{"compound": "RbCdScSe₃", "space_group": "P2₁/m", "method": "r2SCAN", "non-SOC r2SCAN band gap [eV]": 2.07}
{"compound": "ZnRh₂Te₄", "space_group": "Fd3̄m", "method": "r2SCAN", "non-SOC r2SCAN band gap [eV]": 0.14}
{"compound": "K₃VO₂S₂", "space_group": "P2₁/c", "method": "r2SCAN", "non-SOC r2SCAN band gap [eV]": 2.64}
{"compound": "Cs₂Cu₂HfS₄", "space_group": "C2/m", "method": "r2SCAN", "non-SOC r2SCAN band gap [eV]": 0.34}
{"compound": "Bi2ZnTiO6", "space_group": "P4mm", "method": "r2SCAN", "non-SOC r2SCAN band gap [eV]": 1.16}
{"compound": "MgSe₂", "space_group": "R3̄m", "method": "r2SCAN", "non-SOC r2SCAN band gap [eV]": 0.26}
{"compound": "NaPbAuS₂", "space_group": "P2/c", "method": "r2SCAN", "non-SOC r2SCAN band gap [eV]": 1.06}
{"compound": "In₂GeIBrCl₂", "space_group": "I4mm", "method": "r2SCAN", "non-SOC r2SCAN band gap [eV]": 1.50}
{"compound": "NaCuZrS₃", "space_group": "Cmcm", "method": "r2SCAN", "non-SOC r2SCAN band gap [eV]": 0.79, "measured": "band gap = 1.4 eV (powder, diffuse reflectance)"}
{"compound": "C-type indium metaphosphate", "method": "r2SCAN", "non-SOC r2SCAN band gap [eV]": 5.45, "measured": "InP3O9 (phase not stated): band gap = 5.6 eV"}
{"compound": "Ca(SCN)₂·4H₂O", "space_group": "P3₂21", "method": "r2SCAN", "non-SOC r2SCAN band gap [eV]": 4.88}
{"compound": "Ba₃Si₂P₄", "space_group": "C2/c", "method": "r2SCAN", "non-SOC r2SCAN band gap [eV]": 0.87}
{"compound": "Cs₃K₂CuSb₂", "space_group": "R3̄m", "method": "r2SCAN", "non-SOC r2SCAN band gap [eV]": 1.72}
{"compound": "KZnInP₂", "space_group": "C2/m", "method": "r2SCAN", "non-SOC r2SCAN band gap [eV]": 1.17}
{"compound": "BaHgBr₆", "space_group": "P2/m", "method": "r2SCAN", "non-SOC r2SCAN band gap [eV]": 1.92}
{"compound": "half-Heusler HfPtGe", "space_group": "F4̄3m", "method": "r2SCAN", "non-SOC r2SCAN band gap [eV]": 1.29}
{"compound": "Rb2LiCdBr5", "space_group": "Cmc21", "method": "r2SCAN", "non-SOC r2SCAN band gap [eV]": 3.46}
{"compound": "C₁₆H₁₂BrN", "space_group": "C2", "method": "r2SCAN", "non-SOC r2SCAN band gap [eV]": 3.98}
{"compound": "Fr₂NaSb", "space_group": "P6₃/mmc", "method": "r2SCAN", "non-SOC r2SCAN band gap [eV]": 0.54}
{"compound": "BaSeS", "space_group": "Cmcm", "method": "r2SCAN", "non-SOC r2SCAN band gap [eV]": 1.30}
{"compound": "Cu₃GaAl₂Se₆", "space_group": "C2", "method": "r2SCAN", "non-SOC r2SCAN band gap [eV]": 1.12}
{"compound": "LaGaSe₂", "space_group": "P2₁/m", "method": "r2SCAN", "non-SOC r2SCAN band gap [eV]": 0.32}
{"compound": "Fr₃RhCl₆", "space_group": "C2/m", "method": "r2SCAN", "non-SOC r2SCAN band gap [eV]": 2.23}
{"compound": "alpha-diantimony trioxide", "method": "r2SCAN", "non-SOC r2SCAN band gap [eV]": 3.48, "measured": "band gap = 4.2 eV (senarmontite)"}